{"compound": "antimony telluride (Sb2Te3)", "system": "ultrathin sheet, double layer, interlayer rotation 180°, Te at the Sb top site", "method": "PBE+D3(BJ)", "lattice constant a [Å]": 4.243, "mean distance to the nearest neighbour [Å]": 3.027, "height between the outermost atoms [Å]": 17.58, "spacing of the two layers' centres [Å]": 10.18}
{"compound": "bismuth sulfide (Bi2S3)", "system": "ultrathin sheet, bilayer, parallel stacking, S over S", "method": "PBE+D3(BJ)", "lattice constant a [Å]": 3.993, "mean distance to the nearest neighbour [Å]": 2.775, "height between the outermost atoms [Å]": 16.78, "spacing of the two layers' centres [Å]": 10.13}
{"compound": "tetragonal Sn2GeSi", "space_group": "#115", "method": "DFT (PBEsol)", "lattice constant a [Å]": 4.278, "lattice constant c [Å]": 6.049, "density [g/cm³]": 5.072, "mean distance to the nearest neighbour [Å]": 2.612, "mean distance from Sn to its 4 nearest neighbours [Å]": 2.620}
{"compound": "orthorhombic SnSi2CGe2", "space_group": "#44", "method": "DFT (PBEsol)", "lattice constant a [Å]": 3.602, "lattice constant b [Å]": 3.842, "lattice constant c [Å]": 16.48, "density [g/cm³]": 4.837, "mean distance to the nearest neighbour [Å]": 2.224, "mean distance from Sn to its 2 nearest neighbours [Å]": 2.262}
{"compound": "BiSbSe3", "system": "sheet, two layers, parallel, Se over a deeper Se", "method": "r²SCAN+D3(BJ)", "lattice constant a [Å]": 4.077, "mean distance to the nearest neighbour [Å]": 2.855, "height between the outermost atoms [Å]": 16.64, "spacing of the two layers' centres [Å]": 9.717}
{"compound": "cubic lanthanum aluminate", "method": "DFT (PBEsol)", "lattice constant a [Å]": 3.771, "density [g/cm³]": 6.622, "mean distance to the nearest neighbour [Å]": 2.042, "mean distance from Al to its 6 nearest neighbours [Å]": 1.886, "experiment": "a = 3.78 Å (perovskite); LaAlO3 (perovskite, R-3c): density = 6.532 g/cm³ (from unit-cell volume)"}
{"compound": "Bi2MnTe4", "system": "ultrathin sheet, two monolayers stacked with a 180° twist, tellurium above tellurium", "method": "PBE+D3(BJ)", "lattice constant a [Å]": 4.250, "mean distance to the nearest neighbour [Å]": 2.962, "height between the outermost atoms [Å]": 25.45, "spacing of the two layers' centres [Å]": 14.61}
{"compound": "tetragonal Al3PAs2", "space_group": "#119", "method": "DFT (PBE)", "lattice constant a [Å]": 4.001, "lattice constant c [Å]": 16.95, "density [g/cm³]": 3.204, "mean distance to the nearest neighbour [Å]": 2.439, "mean distance from Al to its 4 nearest neighbours [Å]": 2.449}
{"compound": "Ti2TaNbRu4", "space_group": "P4/mmm", "method": "r2SCAN meta-GGA", "lattice constant a [Å]": 4.405, "lattice constant c [Å]": 6.244, "density [g/cm³]": 10.61, "mean distance to the nearest neighbour [Å]": 2.696, "mean distance from Ru to its 8 nearest neighbours [Å]": 2.699}
{"compound": "molybdenum diselenide (MoSe2)", "system": "ultrathin sheet, 2L, θ = 180°, Se-over-hollow registry", "method": "PBE+D3(BJ)", "lattice constant a [Å]": 3.284, "mean distance to the nearest neighbour [Å]": 2.529, "height between the outermost atoms [Å]": 9.788, "spacing of the two layers' centres [Å]": 6.437}
{"compound": "Cs2PdC2", "space_group": "P-3m1", "method": "r2SCAN meta-GGA", "lattice constant a [Å]": 5.691, "lattice constant c [Å]": 5.275, "density [g/cm³]": 4.447, "mean distance to the nearest neighbour [Å]": 2.239, "mean distance from Pd to its 2 nearest neighbours [Å]": 2.005, "experiment": "a = 5.624 Å (X-ray powder diffraction)"}
{"compound": "C", "system": "sheet, two layers, parallel, C over C", "method": "rev-vdW-DF2", "lattice constant a [Å]": 2.465, "mean distance to the nearest neighbour [Å]": 1.423, "height between the outermost atoms [Å]": 3.564, "spacing of the two layers' centres [Å]": 3.564}
{"compound": "orthorhombic InKOSe", "space_group": "#25", "method": "DFT (PBEsol)", "lattice constant a [Å]": 3.574, "lattice constant b [Å]": 4.177, "lattice constant c [Å]": 6.806, "density [g/cm³]": 4.068, "mean distance to the nearest neighbour [Å]": 2.350, "mean distance from In to its 2 nearest neighbours [Å]": 2.117}
{"compound": "zirconium disulfide (ZrS2)", "system": "ultrathin sheet, bilayer, one layer rotated by 180°, S over deeper-lying S", "method": "PBE+D3(BJ)", "lattice constant a [Å]": 3.643, "mean distance to the nearest neighbour [Å]": 2.560, "height between the outermost atoms [Å]": 8.743, "spacing of the two layers' centres [Å]": 5.822}
{"compound": "TiNbCrN3", "space_group": "P-3m1", "method": "DFT (PBEsol)", "lattice constant a [Å]": 3.006, "lattice constant c [Å]": 14.49, "density [g/cm³]": 6.879, "mean distance to the nearest neighbour [Å]": 2.088, "mean distance from Nb to its 6 nearest neighbours [Å]": 2.175}
{"compound": "HfSTe", "system": "ultrathin sheet, bilayer, parallel stacking, S over S", "method": "PBE+D3(BJ)", "lattice constant a [Å]": 3.748, "mean distance to the nearest neighbour [Å]": 2.653, "height between the outermost atoms [Å]": 9.496, "spacing of the two layers' centres [Å]": 6.263}
{"compound": "BiSbSeTe2", "system": "ultrathin sheet, bilayer, parallel stacking, Te over Te", "method": "PBE+D3(BJ)", "lattice constant a [Å]": 4.205, "mean distance to the nearest neighbour [Å]": 3.005, "height between the outermost atoms [Å]": 18.11, "spacing of the two layers' centres [Å]": 10.92}
{"compound": "iron(II) bromide (FeBr2)", "system": "ultrathin sheet, bilayer, parallel stacking, Br above subsurface Br", "method": "r²SCAN+rVV10", "lattice constant a [Å]": 3.701, "mean distance to the nearest neighbour [Å]": 2.605, "height between the outermost atoms [Å]": 9.232, "spacing of the two layers' centres [Å]": 6.251}
{"compound": "cubic CoFeBeSi", "space_group": "#216", "method": "DFT (PBEsol)", "lattice constant a [Å]": 5.317, "density [g/cm³]": 6.712, "mean distance to the nearest neighbour [Å]": 2.302, "mean distance from Co to its 8 nearest neighbours [Å]": 2.302}
{"compound": "hexagonal MgHgSe2", "space_group": "#186", "method": "r2SCAN meta-GGA", "lattice constant a [Å]": 4.297, "lattice constant c [Å]": 13.96, "density [g/cm³]": 5.694, "mean distance to the nearest neighbour [Å]": 2.606, "mean distance from Hg to its 4 nearest neighbours [Å]": 2.669}
{"compound": "NbSSe", "system": "ultrathin sheet, bilayer, parallel stacking, Se above a hollow site", "method": "PBE+D3(BJ)", "lattice constant a [Å]": 3.364, "mean distance to the nearest neighbour [Å]": 2.507, "height between the outermost atoms [Å]": 9.311, "spacing of the two layers' centres [Å]": 6.065}
{"compound": "cubic cesium cadmium chloride", "method": "r2SCAN meta-GGA", "lattice constant a [Å]": 5.260, "density [g/cm³]": 4.014, "mean distance to the nearest neighbour [Å]": 2.848, "mean distance from Cl to its 2 nearest neighbours [Å]": 2.630, "experiment": "a = 5.2 Å (diffraction); CsCdCl3 (P63/mmc): density = 3.96 g/cm³ (single crystal, measured density)"}
{"compound": "chalcopyrite silver aluminum telluride", "method": "r2SCAN meta-GGA", "lattice constant a [Å]": 6.375, "lattice constant c [Å]": 12.10, "density [g/cm³]": 5.269, "mean distance to the nearest neighbour [Å]": 2.676, "mean distance from Al to its 4 nearest neighbours [Å]": 2.635, "experiment": "a = 6.309, c = 11.85 Å (chalcopyrite, 298 K)"}
{"compound": "CdBr2", "system": "sheet, two layers, parallel, Br over a deeper Br", "method": "r²SCAN+D3(BJ)", "lattice constant a [Å]": 3.988, "mean distance to the nearest neighbour [Å]": 2.785, "height between the outermost atoms [Å]": 9.459, "spacing of the two layers' centres [Å]": 6.321}
{"compound": "Sb2SeTe2", "system": "ultrathin sheet, parallel bilayer, Se-on-Sb stacking", "method": "PBE+D3(BJ)", "lattice constant a [Å]": 4.161, "mean distance to the nearest neighbour [Å]": 2.948, "height between the outermost atoms [Å]": 17.44, "spacing of the two layers' centres [Å]": 10.16}
{"compound": "GaSe", "system": "sheet, two layers, turned 180°, Se over a hollow", "method": "PBE+D3(BJ)", "lattice constant a [Å]": 3.773, "mean distance to the nearest neighbour [Å]": 2.462, "height between the outermost atoms [Å]": 12.72, "spacing of the two layers' centres [Å]": 7.909}
{"compound": "trigonal SnZrS2Se2", "space_group": "#156", "method": "PBE+D3(BJ)", "lattice constant a [Å]": 3.718, "lattice constant c [Å]": 11.81, "density [g/cm³]": 5.076, "mean distance to the nearest neighbour [Å]": 2.619, "mean distance from Se to its 3 nearest neighbours [Å]": 2.695}
{"compound": "Ba2TaSnO6", "space_group": "P4/mmm", "method": "r2SCAN meta-GGA", "lattice constant a [Å]": 4.157, "lattice constant c [Å]": 8.418, "density [g/cm³]": 7.650, "mean distance to the nearest neighbour [Å]": 2.215, "mean distance from Ba to its 12 nearest neighbours [Å]": 2.954}
{"compound": "hexagonal ZnHgS2", "space_group": "#186", "method": "DFT (PBEsol)", "lattice constant a [Å]": 3.949, "lattice constant c [Å]": 13.15, "density [g/cm³]": 6.171, "mean distance to the nearest neighbour [Å]": 2.378, "mean distance from Zn to its 4 nearest neighbours [Å]": 2.365}
{"compound": "PdBr2", "space_group": "R-3m", "method": "rev-vdW-DF2", "lattice constant a [Å]": 3.817, "lattice constant c [Å]": 17.07, "density [g/cm³]": 6.156, "mean distance to the nearest neighbour [Å]": 2.652, "mean distance from Br to its 3 nearest neighbours [Å]": 2.652, "experiment": "PdBr2 (P21/c): density = 5.17 g/cm³ (289 K)"}
{"compound": "lead selenide (PbSe)", "system": "ultrathin sheet, bilayer, parallel stacking, Pb above a hollow site", "method": "rev-vdW-DF2", "lattice constant a [Å]": 4.116, "mean distance to the nearest neighbour [Å]": 2.831, "height between the outermost atoms [Å]": 5.735, "spacing of the two layers' centres [Å]": 4.197}
{"compound": "WSTe", "system": "ultrathin sheet, parallel bilayer, S-on-W stacking", "method": "PBE+D3(BJ)", "lattice constant a [Å]": 3.322, "mean distance to the nearest neighbour [Å]": 2.523, "height between the outermost atoms [Å]": 9.828, "spacing of the two layers' centres [Å]": 6.422}